Simulation summary

Task: estimate the r2SCAN result for monoclinic C<sub>3</sub>GePbSi<sub>2</sub>Sn in Cm, No. 8.
Answer: volume 15.9 Å³/atom

Q: What does HSE06 give for monoclinic AsGa<sub>2</sub>InNSb in Cm, No. 8?
A: The volume is 21.6 Å³/atom.

Task: estimate the r2SCAN result for hexagonal Hf<sub>2</sub>Sn in P6<sub>3</sub>/mmc, No. 194.
Answer: volume 21.3 Å³/atom

Task: estimate the PET-OMat-S (machine-learned potential) result for tetragonal Al<sub>3</sub>LaSc<sub>2</sub> in P4/mmm, No. 123.
Answer: volume 21.8 Å³/atom

Q: What does r2SCAN give for orthorhombic Br<sub>3</sub>ClCsLi<sub>2</sub>Rb in Amm2, No. 38?
A: The volume is 32.0 Å³/atom.

Task: estimate the r2SCAN result for rhombohedral Al<sub>3</sub>In<sub>2</sub>P<sub>4</sub>Sb in R3m, No. 160 (+1% biaxial strain parallel to (11-20)).
Answer: volume 24.6 Å³/atom

Task: estimate the CHGNet 0.3.0 (machine-learned potential) result for Ni4Au in R-3m (at 8 GPa).
Answer: volume 12.0 Å³/atom

Q: What does HSE06 give for monoclinic CoPtRuTa in P2/m, No. 10?
A: The volume is 13.8 Å³/atom.

Q: What does LDA give for orthorhombic ordered Ba<sub>0.5</sub>Sr<sub>0.5</sub>O<sub>2</sub> in Cmmm, No. 65 (-0.5% biaxial strain parallel to (100))?
A: The volume is 14.2 Å³/atom.

Task: estimate the LDA result for cubic PtSiTi in F-43m, No. 216.
Answer: volume 16.3 Å³/atom

Q: What does OFR2 give for HfRuCoSi in F-43m?
A: The volume is 13.7 Å³/atom.

Task: estimate the MACE-MPA-0 (machine-learned potential) result for tetragonal AgTi<sub>4</sub>Zn in P4/mmm, No. 123 (remark: doubtful: it relaxed to a cell whose proportions differ from the given one's by over 8%).
Answer: volume 16.7 Å³/atom

Q: What does PBEsol give for CaGaN in P42/mmc?
A: The volume is 16.4 Å³/atom.
In experiments on CaGaN (P4/nmm), the volume is 16.05 Å³/atom (diffraction).

Task: estimate the PBEsol result for monoclinic BiLi<sub>2</sub>Te<sub>4</sub>Y in P2/m, No. 10.
Answer: volume 28.1 Å³/atom

Task: estimate the HSE06 result for cubic O<sub>4</sub>W<sub>2</sub>Zn in Fd-3m, No. 227 (-1.5% biaxial strain parallel to (111)).
Answer: volume 10.9 Å³/atom

Q: What does PBEsol give for InB2AlSb4 in R3m?
A: The volume is 24.3 Å³/atom.